Simulation summary

Task: estimate the r2SCAN+D3(BJ) result for chalcostibite CuSbS2 in Pnma.
Answer: lattice constant a 6.034 Å, lattice constant b 3.766 Å, lattice constant c 14.37 Å, density 5.072 g/cm³ and mean distance to the nearest neighbour 2.318 Å
Experiment gives CuSbS2 (Pnma) a = 6.021, b = 3.802, c = 14.501 Å (orthorhombic chalcostibite, powder XRD, on the paper's own axes) and a density of 4.95 g/cm³ (chalcostibite, natural mineral).

Task: estimate the r2SCAN+D3(BJ) result for 1T-TaSe₂ ([11̄00] axis strained uniaxially by +2%).
Answer: lattice constant a 3.531 Å, lattice constant c 6.253 Å, density 8.435 g/cm³, mean distance to the nearest neighbour 2.592 Å, shortest distance from Ta to its first shell of neighbours 2.592 Å and longest distance from Ta to its first shell of neighbours 2.602 Å
In experiments on unstrained TaSe2 (1T, P-3m1), a = 3.477, c = 6.272 Å and the density is 8.569 g/cm³.

Task: estimate the r2SCAN+D3(BJ) result for C1 F2 Sc2 in P3̄m1, No. 164.
Answer: lattice constant a 3.295 Å, lattice constant c 6.469 Å, density 3.819 g/cm³ and mean distance to the nearest neighbour 2.208 Å

Task: estimate the r2SCAN+rVV10 result for HgCN2 in P21/c (+2.4% uniaxial strain along [001]).
Answer: lattice constant a 5.502 Å, lattice constant b 6.974 Å, lattice constant c 6.886 Å, density 6.567 g/cm³, mean distance to the nearest neighbour 1.434 Å and shortest distance from N to its first shell of neighbours 1.187 Å
Experiment gives HgCN2 (P21/c) a = 5.552 Å (diffraction by Liu et al., on the paper's own axes).